FePt2Zn (P4/mmm) was studied in PBEsol, where its mean density of states in a window of roughly ±0.2 eV centred on E_F equals 0.466 states/eV per atom, its average Fermi velocity equals 5.798 10⁵ m/s, its spin polarisation in the vicinity of the Fermi level equals -36.71 %, its Hill-averaged shear modulus G_H equals 90.41 GPa, its modulus of elasticity (Hill average) equals 238.1 GPa and its stiffness matrix element C11 equals 375.1 GPa.
Within PBEsol, LiAg5Sb2O8 (P-4) (remark: doubtful: the cell and its end members may not have kept one structure) is found to have a mixing energy relative to Ag3SbO4 and Li3SbO4 in the P-43n structure of -0.378 meV per atom.
ZnRh2In (Fm-3m) (on the lattice of LiRh2In) was studied in HISS (remark: without LO-TO splitting), where its highest-frequency Γ mode without LO–TO splitting equals 218 cm-1.
Rb2CdCl2Br2 (I4/mmm) was studied in WC, where its ΔE_f equals -1.69 eV atom⁻¹.
CaY3 (P-6m2) was studied in HSE06 (remark: doubtful: it includes the strain energy of another functional's geometry), where its ΔE_f equals 0.05 eV atom⁻¹.
Experiment gives unstrained VB2 (P6/mmm) a volume of 7.82 Å³/atom (diffraction). AlB2-type vanadium diboride (P6/mmm) (+3% axial strain in the [0001] direction) was studied in MACE-MPA-0 (machine-learned potential), where its volume per atom equals 8.0 Å³ per atom.
Within PET-OMAD-S (machine-learned potential), C15b Laves phase MgCu4Sn ((001) plane strained biaxially by -1%) (remark: without LO-TO splitting) is found to have a highest-frequency Γ mode without LO–TO splitting of 316 cm-1.
Within PET-MAD-S 1.6 (machine-learned potential), TaRuAl (I4mm) is found to have an incompressibility of 176 GPa.
Mg2LiInSe4 (Cm) was studied in r²SCAN, where its ΔE_f equals -1.24 eV atom⁻¹.
Within revTPSS, MnRh2Al3 (P4/mmm) is found to have a magnetic moment of 0.39 μ_B/atom.
Measurements on NiSn (P63/mmc) find a volume of 18.18 Å³/atom (diffraction). NiSn (P63/mmc) was studied in BEEF-vdW, where its volume per atom equals 17.9 Å³ per atom.
Ti5Ir (P4/mmm) was studied in HSE06 (remark: without LO-TO splitting), where its highest-frequency Γ mode without LO–TO splitting equals 343 cm-1.
Sc3AlO (Pm-3m) was studied in HSE06, where its mean density of states in a window of roughly ±0.4 eV centred on E_F equals 0.550 states/eV per atom.
LiSe3S5 (P1) was studied in r2SCAN+D3(BJ), where its ΔE_f equals -0.17 eV atom⁻¹.
ordered AlAs0.2Sb0.8 (I-4m2) was studied in r²SCAN, where its lowest optical-branch frequency at the BZ center (negative for an imaginary mode) equals 56.48 cm-1, its isotropic average of the lattice thermal conductivity tensor at 300 K equals 38.36 W m-1 K-1, its 300 K lattice thermal conductivity (LTC) transverse to the c axis equals 44.13 W m-1 K-1 and its average κ_L at 300 K (isotopically pure) equals 39.67 W m-1 K-1.
Within PBEsol, W6RuCo (Pm-3) is found to have a ΔE_f of 0.12 eV atom⁻¹.
Within r²SCAN, AuAl (P6/mmm) is found to have a mean density of states in a window of roughly ±0.2 eV centred on E_F of 0.332 states/eV per atom.
Ba2Co2OSe2F2 (I4/mmm) was studied in HSE06 (remark: without LO-TO splitting), where its highest-frequency Γ mode without LO–TO splitting equals 372 cm-1.
CsAuSe3 (C2/c) (sheared by +3.6% between the [001] and [010] axes) was studied in r²SCAN, where its energy relative to the unstrained structure equals 0.498 meV per atom and its stress in shear equals 0.136 GPa.
Within PET-OMAD-S (machine-learned potential), ordered Sn0.6Si0.3Ge0.1 (R3m) is found to have a stiffness matrix element C44 of 19.55 GPa, a highest Gamma-point phonon wavenumber of the calculated cell of 350.8 cm-1, a mixing energy relative to Sn3Ge2 and Sn3Si2 in the R3m structure of 4.187 meV per atom, a ν (Hill average) of 0.304, a Vickers hardness (empirical model) of 3.494 GPa and a longitudinal acoustic velocity (polycrystalline average) of 4.043 km/s.
ordered Cd0.2Hg0.6Zn0.2Se (R3m) was studied in Stillinger-Weber (force field), where its incompressibility equals 55 GPa.
Within HSE06, InAl4BiSb4 (Cm) is found to have a volume per atom of 30.9 Å³ per atom.
AlBAs2 (P-4m2) ((001) plane strained biaxially by -1%) was studied in PBEsol, where its volume per atom equals 17.8 Å³ per atom.
ScZn5 (F-43m) was studied in r²SCAN, where its lowest optical-branch frequency at the BZ center (negative for an imaginary mode) equals 74.82 cm-1.
Within r²SCAN, MgCd5S2Te4 (P3m1) (at p = 6 GPa) is found to have an a of 4.302 Å, a lattice parameter c of 21.15 Å, a mass per unit volume of 5.685 g/cc and an average distance from each atom to its closest neighbor of 2.583 Å.
TiVCu2Ge4 (P4mm) was studied in OFR2, where its mean density of states in a window of roughly ±0.2 eV centred on E_F equals 0.294 states/eV per atom.
Within r²SCAN, CaYCo2Ge2 (P-3m1) (remark: doubtful: it relaxed to a cell whose proportions differ from the given one's by over 8%) is found to have a ΔE_f of -0.39 eV atom⁻¹.
SiH3I (Pmn21) (at p = 3 GPa) was studied in HSE06+D3, where its calculated minimum direct energy gap equals 3.675 eV.
InGa3As2Sb2 (Amm2) was studied in PBEsol, where its Debye temperature Θ_D from the average sound velocity equals 258.7 K.
Hf2TiGeC4 (P3m1) was studied in MACE-MPA-0+D3(BJ) (machine-learned potential) (remark: doubtful: it relaxed to a cell whose proportions differ from the given one's by over 8%), where its Hill-averaged shear modulus G_H equals 36.15 GPa, its modulus of elasticity (Hill average) equals 99.27 GPa, its stiffness matrix element C11 equals 237.2 GPa, its stiffness matrix element C12 equals 176.0 GPa, its stiffness matrix element C13 equals 105.4 GPa and its stiffness matrix element C33 equals 110.3 GPa.
Within r²SCAN, Ag4C2S5O (P1) is found to have an average S nearest-neighbor distance of 1.731 Å.
antiperovskite La3InO (Pm-3m) was studied in MACE-MPA-0 (machine-learned potential), where its volume per atom equals 26.0 Å³ per atom.